Calculations on Li₆Mn₂ON₂S (P1̄) with HSE yield a theoretical energy band gap of 0.00 eV.
Calculations on nickel(II) thiocyanate (C2/m) with HSE yield a theoretical energy band gap of 2.95 eV. When it is measured, the band gap is 2.5 eV (powder, diffuse reflectance).
Calculations on Sc₃Se₃S (P1̄) with r²SCAN+rVV10 yield a theoretical energy band gap of 0.00 eV.
Calculations on aluminum silicide (AlSi₆) (Amm2) with r²SCAN yield a theoretical energy band gap of 0.00 eV.
Calculations on sodium tetrachloroberyllate (Pnma) with r²SCAN0 yield a theoretical energy band gap of 8.15 eV.
With HSE, we obtain for MgAlBO₄ (Pnma) a theoretical energy band gap of 8.26 eV.
With r²SCAN+rVV10, we obtain for InTe2 (Cmce) a theoretical energy band gap of 0.92 eV.
With HSE, we obtain for Pt₁₂(BF₄)(PO₄)(SO₄)₁₀ (P2) a theoretical energy band gap of 1.50 eV.
Calculations on Cs6LiTl5Sn7 (Cm) with HSE yield a theoretical energy band gap of 1.17 eV.
Calculations on NbAu7 (Pmmm) with r²SCAN yield a theoretical energy band gap of 0.00 eV.
With r²SCAN, we obtain for copper tantalum oxide (Cu₃TaO₄) (I4̄) a theoretical energy band gap of 0.70 eV.
With HSE, we obtain for Ca2TiReO6 (P21/c) a theoretical energy band gap of 1.40 eV.
With r²SCAN, we obtain for sodium aluminum telluride (NaAlTe₂) (I222) a theoretical energy band gap of 2.43 eV.
With HSE, we obtain for CsRbSc₆In₆(NO₂)₂F₄₀ (Pm) a theoretical energy band gap of 4.99 eV.
Calculations on Ti5Ge (C2/m) with r²SCAN yield a theoretical energy band gap of 0.00 eV.
With r²SCAN, we obtain for Sc₃Ga₂ intermetallic (P3̄m1) a theoretical energy band gap of 0.00 eV.